Ga2TaO3 (space group P4/nmm, no. 129) was studied in DFT (r2SCAN), where its V/N equals 17.0 Å^3/atom.
Within DFT (r2SCAN), Mg2Sc2Ti5V6N15 (space group C2/m) is found to have a V/N of 9.6 Å^3/atom.
CaFe10O16 (space group C2221) was studied in r2SCAN+U, where its V/N equals 11.2 Å^3/atom.
Within DFT (r2SCAN), RaAg2Au4 (space group P-1, no. 2) is found to have a V/N of 22.7 Å^3/atom.
Within r2SCAN+U+rVV10, BiTi2O5 (space group P-1, no. 2) is found to have a V/N of 13.0 Å^3/atom.
Within DFT (r2SCAN), SrCO3 (space group C2/c, no. 15) is found to have a V/N of 12.8 Å^3/atom. Experimentally, SrCO3 (Pnma) has a volume of 12.84 Å³/atom (diffraction).
Ag4Cr5V3Se16 (space group P2/m) was studied in r2SCAN+rVV10, where its V/N equals 21.5 Å^3/atom.
Within r2SCAN+U, MnFe2F8 (space group Fmmm, no. 69) is found to have a V/N of 13.6 Å^3/atom.
Within r2SCAN+U, CuMn3O4 (space group C2/m, no. 12) is found to have a V/N of 11.6 Å^3/atom.
Within r2SCAN+U, CuFeRh2O5 (space group P-6m2) is found to have a V/N of 11.3 Å^3/atom.
SnAs (space group C2/m) (no spin) was studied in r2SCAN+rVV10, where its V/N equals 27.9 Å^3/atom.
Within DFT (r2SCAN), Heusler Co2ZrSn (space group Fm-3m, no. 225) is found to have a V/N of 15.3 Å^3/atom. As measured, it has a volume of 15.13 Å³/atom (diffraction).